VMoPt4Si6 [Pm]
functional: MS-PBEl
density of states within about 0.4 eV of the Fermi level: 0.218 states/eV per atom

PbO2 [Pnma], Re replacing Pb (RePb), site fraction 1/8
functional: HSE12s
density of states within about 0.4 eV of the Fermi level: 0.065 states/eV per atom

RuIr3O8 [Immm], neutral O self-interstitial (O_i), periodic cell with 24 atoms
functional: DFT (r2SCAN)
density of states within about 0.4 eV of the Fermi level: 0.473 states/eV per atom

Mn2IrPtSn2 [P-4m2]
functional: DFT (PBEsol)
density of states within about 0.4 eV of the Fermi level: 0.752 states/eV per atom
spin polarisation near the Fermi level: -21.81 %
shear modulus (Hill average): 29.76 GPa
Young's modulus (Hill average): 82.60 GPa
largest spin moment on one atom: 3.545 μB
Poisson's ratio (Hill average): 0.388
lab value: MnPt0.5Ir0.5Sn (alloy, cubic half-Heusler, F-43m): ordered moment = 3.17 μB (for Mn, 2 K, powder neutron diffraction)

Sr2TiTaO6 [Fm-3m]
functional: r2SCAN+SOC
density of states within about 0.4 eV of the Fermi level: 0.208 states/eV per atom

KCr4O8 [I4/m]
functional: DFT (PBEsol)
density of states within about 0.4 eV of the Fermi level: 0.346 states/eV per atom
spin polarisation near the Fermi level: 99.31 %
largest spin moment on one atom: 1.964 μB

Fe3As [Pm-3n], neutral Fe vacancy (VFe), periodic cell with 32 atoms
functional: DFT (PBEsol)
density of states within about 0.4 eV of the Fermi level: 0.711 states/eV per atom
spin polarisation near the Fermi level: -29.56 %
net spin moment of the cell: 52.01 μB
largest spin moment on one atom: 2.405 μB

RuCo2Ni3Al6 [Pmm2]
functional: PBEsol+SOC
density of states within about 0.4 eV of the Fermi level: 0.444 states/eV per atom
largest spin moment on one atom: 0.435 μB
largest orbital moment on one atom, in size: 0.020 μB

Hf6TiC5N2 [Cm], neutral Hf vacancy (site 4 of 6), 42-atom cell
functional: r2SCAN+SOC
density of states within about 0.4 eV of the Fermi level: 0.235 states/eV per atom

Sc2AsTe(11-20) slab [P63/mmc], 7.8 Å slab
functional: DFT (r2SCAN)
density of states within about 0.4 eV of the Fermi level: 0.563 states/eV per atom

Ba2MgGa7 [P-4m2]
functional: rSCAN
density of states within about 0.4 eV of the Fermi level: 0.273 states/eV per atom

Mn2AuN [R-3m], neutral Mn vacancy (VMn), periodic cell with 28 atoms
functional: DFT (r2SCAN)
density of states within about 0.4 eV of the Fermi level: 0.522 states/eV per atom
spin polarisation near the Fermi level: 8.43 %
net spin moment of the cell: 47.74 μB
largest spin moment on one atom: 3.702 μB

Sc5CuZn4 [P4/mmm], neutral Cu-on-Sc antisite (site 3 of 3), 40-atom cell
functional: DFT (r2SCAN)
density of states within about 0.4 eV of the Fermi level: 0.711 states/eV per atom

Mg2LaSi2 [P4/mmm]
functional: r2SCAN+SOC
density of states within about 0.4 eV of the Fermi level: 0.318 states/eV per atom

MgTi2Sn [P4/mmm], neutral antisite Ti on the Sn sublattice (TiSn), periodic cell with 32 atoms
functional: DFT-LDA
density of states within about 0.4 eV of the Fermi level: 1.084 states/eV per atom

WVS3Se [Imm2], neutral antisite Se on the W sublattice (Se_W), periodic cell with 24 atoms
functional: rVV10
density of states within about 0.4 eV of the Fermi level: 0.383 states/eV per atom
spin polarisation near the Fermi level: -14.32 %
net spin moment of the cell: 3.652 μB
largest spin moment on one atom: 0.859 μB

Ca3Ag8Ga [Cm]
functional: hybrid DFT (HSE06)
density of states within about 0.4 eV of the Fermi level: 0.358 states/eV per atom

Ca2Ga7Ge [P-4m2], neutral Ga vacancy (VGa) (site 3 of 5), periodic cell with 30 atoms
functional: HSE03
density of states within about 0.4 eV of the Fermi level: 0.265 states/eV per atom

Pd6Au5Al [Immm]
functional: r2SCAN+SOC
density of states within about 0.4 eV of the Fermi level: 0.377 states/eV per atom

Ir5Au [P2/m]
functional: DFT (PBEsol)
density of states within about 0.4 eV of the Fermi level: 1.208 states/eV per atom

TiMnPd6 [P4/mmm]
functional: GAM
density of states within about 0.4 eV of the Fermi level: 0.717 states/eV per atom
spin polarisation near the Fermi level: 2.86 %
largest spin moment on one atom: 4.172 μB

Y8CuSe7 [I4/mmm], S substituting for Se (site 2 of 2), 1 in 14
functional: HISS
density of states within about 0.4 eV of the Fermi level: 0.362 states/eV per atom

Sc4GeN3 [P63/mmc], Sn replacing Ge (SnGe), 25% Sn doping
functional: DFT (PBEsol)
density of states within about 0.4 eV of the Fermi level: 0.190 states/eV per atom

Fe3Sn [P63/mmc], Ru replacing Sn (RuSn), site fraction 1/6
functional: DFT (r2SCAN)
density of states within about 0.4 eV of the Fermi level: 0.721 states/eV per atom
spin polarisation near the Fermi level: -28.14 %
net spin moment of the cell: 44.07 μB
largest spin moment on one atom: 2.578 μB

TaW3S7Se [Cm], neutral S self-interstitial (S_i), periodic cell with 24 atoms
functional: DFT (r2SCAN)
remark: doubtful: the average over energy may be far from the value at the Fermi level itself, and can even change the other way
density of states within about 0.4 eV of the Fermi level: 0.212 states/eV per atom

AuSn4Sb3 [Pmn21], neutral Sn vacancy (VSn) (site 2 of 3), periodic cell with 32 atoms
functional: hybrid DFT (HSE06)
remark: doubtful: a label or description may not fit the structure that was computed
density of states within about 0.4 eV of the Fermi level: 0.278 states/eV per atom

Sn2GeSi9 [P3m1], Al replacing Ge (AlGe), site fraction 1/4
functional: hybrid DFT (HSE06)
density of states within about 0.4 eV of the Fermi level: 0.059 states/eV per atom

Hf2Zr2O [P4/mmm]
functional: BEEF-vdW
density of states within about 0.4 eV of the Fermi level: 0.817 states/eV per atom

Ti5Al2C3 [R-3m], N substituting for C (site 2 of 2), 16.7% N
functional: optB88-vdW
density of states within about 0.4 eV of the Fermi level: 0.377 states/eV per atom

rock-salt HfN, Pd replacing Hf (PdHf), site fraction 1/16
functional: optB86b-vdW
density of states within about 0.4 eV of the Fermi level: 0.293 states/eV per atom

ScGe3 [Cmcm], neutral Sc vacancy (VSc), periodic cell with 32 atoms
functional: DFT (r2SCAN)
density of states within about 0.4 eV of the Fermi level: 0.374 states/eV per atom

TaW5Mo2 [I4/mmm]
functional: DFT (PBEsol)
density of states within about 0.4 eV of the Fermi level: 0.448 states/eV per atom